First-principles data

Calculations on tetragonal TiCuSiAs [P4/nmm, No. 129] with r2SCAN yield a Bader partial charge averaged over Ti sites of 1.40 e, a Bader partial charge averaged over Cu sites of 0.11 e, a Bader partial charge averaged over Si sites of -0.53 e and a Bader partial charge averaged over As sites of -0.98 e.
With r²SCAN+rVV10 shifted to the HSE06 gap, we obtain for orthorhombic KCuPu2Te4 [Cmcm, No. 63] a calculated onset energy in excess of the band gap E_g of 0.31 eV, an E_onset (direct absorption, α = 10/μm) of 1.68 eV, an α_dir(589 nm) of 14 per μm and a photovoltaic efficiency limit of a 0.5 μm film from direct optical transitions of 24.1 %.
With r2SCAN, we obtain for trigonal TlAlGeO4 [P31c, No. 159] a main component V_zz of the EFG tensor at Ge of 1.38 ×10²¹ V/m², an asymmetry parameter η of the Ge EFG tensor of 0.00, an absolute value of the nuclear quadrupole coupling constant of germanium of 6.55 MHz and a highest ν_NQR(Ge) of 1.09 MHz.
With r²SCAN+rVV10, we obtain for Fr2NaAmBr6 [Fm-3m] a minimum Am–Br interatomic distance of 2.84 Å, a minimum Na–Br interatomic distance of 2.85 Å and a minimum Fr–Br interatomic distance of 4.02 Å.
With r2SCAN, we obtain for Rb2KIrF6 [Fm-3m] a heat of formation of -2.5 eV per atom.
With r2SCAN, we obtain for monoclinic CaAl2TiO6 [C2/c, No. 15] a main component V_zz of the EFG tensor at Ca of 3.74 ×10²¹ V/m², an asymmetry parameter η of the Ca EFG tensor of 0.49, an absolute value of the nuclear quadrupole coupling constant of calcium of 3.69 MHz, a highest ν_NQR(Ca) of 0.772 MHz, a main component V_zz of the EFG tensor at Al of -1.10 ×10²¹ V/m² and an asymmetry parameter η of the Al EFG tensor of 0.34.
Calculations on orthorhombic Ni3Cu [Pmmm, No. 47] with r2SCAN yield an avg. Bader vol. (Ni) of 10.7 Å^3 and an avg. Bader vol. (Cu) of 10.7 Å^3.
With r²SCAN+rVV10, we obtain for triclinic C20H14N4O4 [P-1, No. 2] a Bader partial charge averaged over C sites of 0.12 e, a Bader partial charge averaged over H sites of 0.10 e, a Bader partial charge averaged over O sites of -0.50 e and a Bader partial charge averaged over N sites of -0.47 e.
With GW (G0W0@r²SCAN), we obtain for BiSb3Te6 [Cm] a calculated E_g of 0.5 eV. In the lab, BiSb3Te6 (alloy, R-3m) shows a band gap of 0.17 eV (FTIR absorption edge).
Calculations on HfTiAuIn [P4mm] with r2SCAN yield a bare Drude plasma energy of 4.34 eV, an unscreened plasma energy (minimum over polarisation directions) of 3.28 eV, an energy of the lowest plasmon mode of 13.17 eV, a LSPR quality factor −ε′/ε″ (λ = 633 nm) of 0.02, a solar absorptance at zero transmittance of 44 % and a fraction of daylight transmitted by a 10-nm-thick film of 29 %.
With r2SCAN, we obtain for tetragonal NiAu2Sn2 [I41/amd, No. 141] an electronic DOS at the Fermi energy of 0.42 per eV per atom.
With r2SCAN, we obtain for hexagonal Eu3Cu8Sn4 [P63mc, No. 186] a worst-axis ρ_0λ of 58.5 ×10⁻¹⁶ Ω m².
With r2SCAN, we obtain for D03 Fe3Ga a shortest Fe–Fe distance of 2.51 Å and a minimum Fe–Ga interatomic distance of 2.51 Å.
Calculations on orthorhombic Sc3Ir4Al [Pmmm, No. 47] with r2SCAN yield an interband imaginary permittivity ε″ at 0.5 eV of 77, an interband imaginary permittivity ε″ at 0.75 eV of 84, an interband imaginary permittivity ε″ at 1 eV of 58, an interband imaginary permittivity ε″ at 1.25 eV of 41, an interband imaginary permittivity ε″ at 1.5 eV of 26 and an interband imaginary permittivity ε″ at 2 eV of 15.
Calculations on rhombohedral Zr3Cu2Al7 [R-3m, No. 166] with r2SCAN yield an interband imaginary permittivity ε″ at 0.5 eV of 49, an interband imaginary permittivity ε″ at 0.75 eV of 41, an interband imaginary permittivity ε″ at 1 eV of 41, an interband imaginary permittivity ε″ at 1.25 eV of 40, an interband imaginary permittivity ε″ at 1.5 eV of 32 and an interband imaginary permittivity ε″ at 2 eV of 26.
With r²SCAN+rVV10, we obtain for monoclinic ordered In0.5Al0.5Se [C2/c, No. 15] a m_h at 12° to the (100) plane normal of 0.37 m0, a hole effective mass along b of 0.38 m0 and a m_h* (12° from c) of 0.68 m0.
Calculations on monoclinic Y2WCrSi2C [Cm, No. 8] with r2SCAN (remark: metallic, and in good metals electrons carry most of the heat) yield a bulk/shear modulus ratio of 1.57, a longitudinal sound velocity of 6.03 km/s, a transverse sound velocity of 3.54 km/s, a Debye velocity of 3.92 km/s, a θ_Debye of 455 K and a minimum lattice thermal conductivity of 1.1 W/(m K).
With r²SCAN+U, we obtain for monoclinic Mn2Ti3O8 [C2/m, No. 12] an avg. Bader vol. (Mn) of 11.0 Å^3, an avg. Bader vol. (Ti) of 6.8 Å^3 and an avg. Bader vol. (O) of 13.2 Å^3.
Calculations on orthorhombic CaMnAl4 [Pmma, No. 51] with r2SCAN yield a minimum Mn–Al interatomic distance of 2.40 Å and a minimum Ca–Mn interatomic distance of 2.93 Å.
Calculations on triclinic C14H16N2O6Zn [P-1, No. 2] with r²SCAN+rVV10 yield an energy above the convex hull of 138 meV/atom, an energy of cohesion of 4.89 eV per atom and a ρ of 1.74 g/cm3.
Calculations on monoclinic Ti4TaRu [C2/m, No. 12] with r2SCAN yield a G of 65.4 GPa, a Young modulus of 172 GPa, a Poisson's coefficient ν of 0.31, a ρ of 8.04 g/cm3, a hydrostatic bulk modulus of 154 GPa and a universal elastic anisotropy index of 0.13.
With r2SCAN, we obtain for tetragonal Ag5(AsO4)Se [P4/nmm, No. 129] an absolute value of the nuclear quadrupole coupling constant of oxygen of 6.74 MHz, a highest ν_NQR(O) of 2.02 MHz, a main component V_zz of the EFG tensor at Se of 7.55 ×10²¹ V/m² and an asymmetry parameter η of the Se EFG tensor of 0.00.
With r2SCAN, we obtain for hexagonal Mg6IrIn2 [P-62m, No. 189] a number of 5d electrons per iridium atom in filled states of 8.7, an iridium 5d band centre (filled states only, Fermi level at zero) of -2.29 eV, a number of 5s electrons per indium atom in filled states of 1.6, an indium 5s band centre (filled states only, Fermi level at zero) of -5.52 eV, a number of 5p electrons per indium atom in filled states of 3.3 and an indium 5p band centre (filled states only, Fermi level at zero) of -2.55 eV.
Calculations on tetragonal ordered Hf0.75Ti0.25Fe [P4/mmm, No. 123] with r2SCAN yield an interband imaginary permittivity ε″ at 3 eV of 26 and an interband imaginary permittivity ε″ at 5 eV of 12.
Calculations on trigonal ordered Rb1.5K0.5MoO4 [P-3m1, No. 164] with r2SCAN yield an absolute value of the nuclear quadrupole coupling constant of molybdenum of 2.09 MHz and a highest ν_NQR(Mo) of 0.626 MHz.
Calculations on orthorhombic Mg3Ir2Si3 [Pnma, No. 62] with r2SCAN yield a N(E_F) with SOC of 0.25 per eV per atom and a cohesive energy including spin-orbit coupling of 4.51 eV per atom.
With r2SCAN, we obtain for MgHf2ZrN [P4/mmm] a number of 5d electrons per hafnium atom in filled states of 3.0, a hafnium 5d band centre (filled states only, Fermi level at zero) of -2.09 eV, a number of 4d electrons per zirconium atom in filled states of 3.1, a zirconium 4d band centre (filled states only, Fermi level at zero) of -1.89 eV, a number of 2p electrons per nitrogen atom in filled states of 4.1 and a nitrogen 2p band centre (filled states only, Fermi level at zero) of -5.29 eV.
Calculations on triclinic C12H21ClN2O [P-1, No. 2] with r²SCAN+rVV10 yield an absolute value of the nuclear quadrupole coupling constant of chlorine of 7.00 MHz and a highest ν_NQR(Cl) of 3.85 MHz.
Calculations on trigonal Zr3IrZn2 [P-3m1, No. 164] with r2SCAN yield an avg. Bader vol. (Zr) of 15.0 Å^3, an avg. Bader vol. (Ir) of 27.3 Å^3 and an avg. Bader vol. (Zn) of 18.3 Å^3.
With r2SCAN, we obtain for monoclinic SrHCl3 [P21/c, No. 14] a G of 11.1 GPa, a Young modulus of 29.3 GPa, a Poisson's coefficient ν of 0.32, a ρ of 2.70 g/cm3, a hydrostatic bulk modulus of 26.8 GPa and a universal elastic anisotropy index of 0.64.
Calculations on monoclinic FeInCrF6 [C2, No. 5] with r²SCAN+U shifted to the HSE06 gap yield a long-wavelength index of refraction of 1.65, an optical dielectric constant of 2.72, a n(589 nm) of 1.69, a zero-frequency electronic birefringence Δn(0) of 0.016, a birefringence Δn at 589 nm of 0.019 and a V_d of 22.
Calculations on TiSn2V3(PO4)6 [P1] with HSE06 yield a calculated E_g of 1.9 eV.